Simulation summary

Crystal & Space group & Functional & Remark & Result & observed \\
\hline
tetragonal NaCaYCdF$_8$ & I$\bar{4}$m2 & r2SCAN meta-GGA & - & atomic volume 13.2 Å^3/atom & - \\
CaPb3Te4 & R-3m & r²SCAN+rVV10 & - & magnetization M 0.00 μB/atom & - \\
rhombohedral As$_8$S$_3$ & R32 & diffusion Monte Carlo on cohesion (with LDA's fixed nodes, against r²SCAN) & - & ΔE$_{coh}$ (DMC − DFT) -0.12 eV/atom & - \\
CrTe3 & P21/c & r2SCAN meta-GGA & - & B$_0$ 19 GPa & - \\
triclinic CaCu$_2$V$_2$O$_8$ & P$\bar{1}$ & r²SCAN+U & - & formation enthalpy -2.08 eV/atom & - \\
Cu9(PO4)8 & P-1 & r²SCAN+U & - & shear modulus μ 34 GPa; tensile modulus 83 GPa & - \\
hexagonal BaTcO$_3$(11$\bar{2}$3) slab & - & r2SCAN meta-GGA & - & E$_{surf}$ 1.40 J/m^2 & - \\
γ-TiAl & P4/mmm & r2SCAN meta-GGA & - & formation enthalpy -0.45 eV/atom & formation enthalpy -72.7 kJ/mol \\
Ti2VO5 & C2/c & r2SCAN meta-GGA & the magnetic order is undecided & largest local moment 1.85 μ_B; J$_s$ 0.00 T; energy advantage of parallel spin alignment over the best alternative arrangement -4 meV per magnetic atom & - \\
V25O32 & P1 & r²SCAN+U & - & density 4.98 g/cc; decomposition energy ΔE$_d$ (compound minus competing phases) 11 meV per atom & - \\
tetragonal Ti$_2$MoAl & P4/mmm & r2SCAN meta-GGA & - & energy liberated on incorporation of H$_2$ 1.36 eV per molecule; first-step gravimetric H$_2$ capacity 0.35 % & - \\
rhombohedral Sr$_3$NpO$_6$ & R$\bar{3}$ & r2SCAN meta-GGA & the magnetic order is undecided & largest local moment 1.04 μ_B; J$_s$ 0.00 T; energy advantage of parallel spin alignment over the best alternative arrangement 0.0 meV per magnetic atom & - \\
Ag2HgS2SnTe2 & C2 & r²SCAN+rVV10 & - & B$_0$ 43 GPa & - \\
cubic ordered GaSb$_{0.125}$As$_{0.875}$ & F$\bar{4}$3m & r²SCAN+rVV10 & - & magnetization M 0.00 μB/atom & - \\
β-Si$_3$N$_4$ & P6$_3$/m & r²SCAN+rVV10 & - & density 3.21 g/cc; decomposition energy ΔE$_d$ (compound minus competing phases) -519 meV per atom; crystal binding energy relative to isolated atoms 6.15 eV/atom & density 3.19 g/cm³ (β, hexagonal, theoretical density); Si3N4 (α, P31c): cohesive energy 3993.2 kJ/mol, or 5.9124 eV per atom \\
trigonal Hf$_2$NbFe$_8$Al & P3m1 & r2SCAN meta-GGA & - & largest local moment 2.47 μ_B; J$_s$ 1.05 T; abs(P(E$_F$)) 2 %; energy advantage of parallel spin alignment over the best alternative arrangement 27 meV per magnetic atom & - \\
PtThSe2 & P3m1 & HSE06 hybrid DFT & - & calculated bandgap energy 0.20 eV & - \\
monoclinic SrV$_4$O$_8$ & P2$_1$/c & r²SCAN+U & - & atomic volume 11.2 Å^3/atom & - \\
HgGa4As4Se & R3m & r²SCAN+rVV10 & - & formation enthalpy -0.40 eV/atom & - \\
orthorhombic SrIn$_2$O$_4$ & Pnma & derived from DFT (r²SCAN) & - & E$_g$ (r2SCAN starting point of G0W0) 2.59 eV & - \\
tetragonal Fe$_3$B$_2$ & P4/mbm & r2SCAN meta-GGA & - & E$_{AFM}$ − E$_{FM}$ at the same geometry 148.5 meV per magnetic atom; change in E$_{AFM}$ − E$_{FM}$ per 1% volume expansion 1.20 meV per magnetic atom; ratio of magnetic moment magnitudes, parallel to antiparallel spin order 1.07; relative volume excess of the ferromagnetic state over the antiparallel spin state 0.56 % & - \\
Hf2Bi & I4/mmm & r²SCAN+D4 & - & formation enthalpy -0.14 eV/atom & - \\
rhombohedral ordered Mg$_{0.8}$Zn$_{0.2}$Se & R3m & HSE06, with r²SCAN's spin-orbit correction & - & calculated absorber band gap in the cell 3.05 eV & - \\
orthorhombic Nb$_5$B$_6$ & Cmmm & r2SCAN meta-GGA & - & magnetization M 0.00 μB/atom & - \\